Calculated properties

Compound	Space group	Case	Theory	Remark	Result	experimental value
anhydrous copper nitroprusside (CuFeC₅N₆O)	-	-	LAK	-	magnetic moment 0.07 μB per atom	-
Au	-	+1.5% biaxial strain in the (111) plane	EAM (force field)	-	volume 17.2 Å³ per atom	unstrained Au (Fm-3m): volume = 16.88 Å³/atom (293 K, diffraction)
ZrNbSiGe	Pmmm	-	DFT-r2SCAN	-	density of states within about 0.2 eV of the Fermi level 0.536 states/eV per atom; mean Fermi velocity 5.590 10⁵ m/s	-
3R-CuLaO₂	-	+1.6% biaxial strain in the (10-10) plane, other dimensions held	DFT-r2SCAN	-	energy relative to the unstrained cell 7.286 meV/atom; mean in-plane stress, positive in tension 3.893 GPa	-
Ni₂Cu₃Mo₅	Cm, monoclinic	at 10 GPa	DFT-PBEsol	-	density of states within about 0.2 eV of the Fermi level 0.773 states/eV per atom	-
Ge₅SSe₂Te₂	R3̄m, rhombohedral	at 4 GPa	DFT-HSE06	doubtful: the k-points may have missed a band edge, or a crossing of bands	calculated band gap 0.23 eV	-
C₂H₃N	P2₁/c, monoclinic	at 6 GPa	vdW-DF2	-	lowest optical phonon at the zone centre (negative if imaginary) 98.12 cm⁻¹	-
SnV2S5Te	P3m1	+1% biaxial strain in the (0001) plane	DFT-r2SCAN	-	magnetic moment 0.22 μB per atom	-
PtNi	Amm2, orthorhombic	+0.5% uniaxial strain along [001]	DFT-PBEsol	-	magnetic moment 0.55 μB per atom	unstrained Ni0.5Pt0.5 (alloy, Fm-3m): saturation moment per atom = 0.22 μB (average moment per atom)
Bi₂Ca₅OSe	P4/mmm, tetragonal	-	DFT-r2SCAN	-	elastic Debye temperature 287.6 K	-
PtCoMnMg	F4̄3m, cubic	-	DFT-r2SCAN	-	magnetic moment 1.30 μB per atom	-
Al₂In₂PAs₃	Cmm2, orthorhombic	+3% biaxial strain in the (001) plane, other dimensions held	PBEsol+D3(BJ)	-	energy relative to the unstrained cell 19.62 meV/atom; mean in-plane stress, positive in tension 4.243 GPa	-
MnPtSe4	C2/m	-	BEEF-vdW	doubtful: it relaxed to a cell whose proportions differ from the given one's by over 8%	bulk modulus 18 GPa	-
Ge2Mg3ZnO6	P4mm	-	DFT (LDA)	doubtful: it includes the strain energy of another functional's geometry	formation energy -1.76 eV per atom	-
CoAg7	I4/mmm	-	DFT-HSE06	-	calculated band gap 0.00 eV	-
Sn₃TaS₂Se₆	P2/m, monoclinic	-	rev-vdW-DF2	-	formation energy -0.47 eV per atom	-
C₈H₄N₂S₂	P2₁/c, monoclinic	at 2 GPa	r2SCAN+D3(BJ)	without LO-TO splitting	highest zone-center phonon 3239 cm⁻¹	-
Sn₂CoFeLa₆	I4mm, tetragonal	-3% uniaxial strain along [100], other dimensions held	DFT-r2SCAN	-	density of states within about 0.2 eV of the Fermi level 0.581 states/eV per atom	-
VInO₄-III	-	at 5 GPa	mBEEF	-	volume 13.0 Å³ per atom	VInO4 (Cmcm) at ambient pressure: volume = 13.53 Å³/atom (diffraction)
Ba2SnTe3	C2/c	-0.75% biaxial strain in the (001) plane	DFT-r2SCAN	-	volume 40.7 Å³ per atom	-
SnZrSSe₃	Cm, monoclinic	+1.6% biaxial strain in the (100) plane	r2SCAN+D3(BJ)-ATM	-	volume 26.1 Å³ per atom	-
Au3Mg	I4/mmm	-	DFT-HSE06	-	calculated band gap 0.00 eV	-
Ni₂Sc	Fd3̄m, cubic	-	r2SCAN-L	-	density of states within about 0.2 eV of the Fermi level 0.726 states/eV per atom	-
Ir₂Ca₃O₆	R3̄c, rhombohedral	-	MACE-MPA-0 (machine-learned potential)	-	shear modulus (Hill average) 19.36 GPa; Young's modulus (Hill average) 53.96 GPa; elastic constant C11 95.43 GPa; elastic constant C12 61.03 GPa; elastic constant C13 73.19 GPa; elastic constant C33 211.1 GPa	-
Pd₂GdSi₂	I4/mmm, tetragonal	-1.5% uniaxial strain along [001]	CHGNet 0.3.0 (machine-learned potential)	-	energy relative to the unstrained cell 0.543 meV/atom; uniaxial stress, positive in tension -0.622 GPa	-
AuCu3Sn4	C2/m	-1.6% biaxial strain in the (100) plane	DFT (LDA)	-	density of states within about 0.2 eV of the Fermi level 0.318 states/eV per atom	-
Zn₂Cd₂Se₃Te	C2, monoclinic	+1% biaxial strain in the (001) plane, other dimensions held	GW (G0W0 from r2SCAN)	-	calculated smallest direct gap 1.623 eV	-
GaAlSe2	P-6m2	-	PET-OMAD-S+D3(BJ) (machine-learned potential)	-	shear modulus (Hill average) 22.92 GPa; Young's modulus (Hill average) 57.44 GPa; elastic constant C11 95.09 GPa; elastic constant C12 29.46 GPa; elastic constant C13 14.65 GPa; elastic constant C33 56.69 GPa	-
GaAgAu₄	Cmmm, orthorhombic	-	HSE12	doubtful: it relaxed to a cell whose proportions differ from the given one's by over 8%	volume 17.3 Å³ per atom	-
C₇H₅As	Pc, monoclinic	-	rVV10	-	lowest optical phonon at the zone centre (negative if imaginary) 20.76 cm⁻¹	-
ScSeTe	P-1	-	mTASK	-	calculated smallest direct gap 1.373 eV	-
AgCu₂Pd	P4/mmm, tetragonal	-	DFT-PBEsol	-	density 10.52 g/cm³; mean distance to the nearest neighbour 2.627 Å; lattice constant a 3.933 Å; lattice constant c 3.483 Å; mean distance from the Pd site to its 12 nearest neighbours 2.678 Å	-